Computed values

According to GFN1-xTB (tight binding), bct Sn [No. 139] (optimized from an Immm cell) has a volume of 20 Å³ per atom. As measured, it has a volume of 29.51 Å³/atom (diffraction).
At the DFT (LDA) level, RhCuAl4 [No. 97] (remark: doubtful) shows a density of states within about 0.2 eV of the Fermi level of 0.366 states/eV per atom.
At the r2SCAN+rVV10 level, LiMgBO3 [No. 15] shows a calculated band gap of 5.5 eV.
According to DFT (LDA), beta-Si3N4 (-0.5% [0001] uniaxial strain) has an electron effective mass of 0.49 electron masses. Measurements on Si3N4 (amorphous) find an electron mass of 0.5 m_e (film, approximate value).